rutile GeO2, +1% uniaxial strain along [110] / r2SCAN+D3(BJ) / volume 9.3 Å³/atom; vs observed: unstrained GeO2 (P42/mnm): volume = 9.26 Å³/atom (diffraction)
tetragonal HgCuAgGeSe4 in I-4, +0.5% biaxial strain in the (100) plane / DFT (PBEsol) / volume 24.3 Å³/atom
LuScB2O6 in R-3, -0.5% uniaxial strain along [0001] / HSE06 hybrid DFT / volume 10.6 Å³/atom
Y2NiAuC in P4/mmm / DFT (PBEsol) / volume 17.8 Å³/atom
cubic AlLu3N in Pm-3m / DFT-LDA / volume 18.6 Å³/atom
orthorhombic CaBa3O4 in Cmmm / PET-MAD-S 1.6 (machine-learned potential) / volume 19.4 Å³/atom
tetragonal Al3P2As in I-4m2 / HSE06 hybrid DFT / volume 21.2 Å³/atom
rhombohedral Ga5InSb6 in R3, +1% biaxial strain in the (0001) plane / PET-OMAD-S (machine-learned potential) / volume 29.9 Å³/atom
tetragonal Ag2AuMg3 in P4/mmm / vdW-DF / volume 19.1 Å³/atom
cubic Pt3PdTi4Ge4 in P-43m / DFT (PBEsol) / volume 17.2 Å³/atom
rhombohedral LiCa2O2Br in R-3m / DFT (PBEsol) / volume 18.4 Å³/atom
MnP-type PdSi, -1.2% biaxial strain in the (100) plane / DFT (PBEsol) / volume 14.4 Å³/atom; vs observed: unstrained PdSi (Pnma): volume = 14.51 Å³/atom (diffraction)
Cd2InGa3O8 in R-3m / PET-OMAD-S (machine-learned potential) / volume 12.0 Å³/atom
cubic FeAlSr2O6 in Fm-3m / r2SCAN meta-GGA (remark: not the ground state) / volume 10.7 Å³/atom
trigonal Al4In2AsSb5 in P3m1 / Hartree-Fock / volume 31.2 Å³/atom
rhombohedral PtZnLa2O6 in R-3 / DFT (PBEsol) / volume 12.3 Å³/atom
hexagonal ZnCaOS in P63mc, +1.5% uniaxial strain along [11-20] / SCAN+rVV10 / volume 17.2 Å³/atom
PtCu2Sn2 in P-6m2 / PET-MAD-S 1.6 (machine-learned potential) / volume 18.2 Å³/atom
RbK2H2F in I4/mmm, -0.75% biaxial strain in the (001) plane / optB88-vdW / volume 21.7 Å³/atom
tetragonal AlGaHgTe4 in I-4 / r2SCAN+D3(BJ) / volume 32.1 Å³/atom
monoclinic Cr3Rb3SeS5 in Cm / HSE06 hybrid DFT / volume 22.1 Å³/atom
triclinic InAuTe2 in P1, -1.6% biaxial strain in the (001) plane / DFT (PBEsol) / volume 29.2 Å³/atom
LiN3 in C2/m / SevenNet-l3i5 (machine-learned potential) / volume 11.5 Å³/atom
orthorhombic AlScN2 in Pmn21 / DFT (PBEsol) / volume 12.2 Å³/atom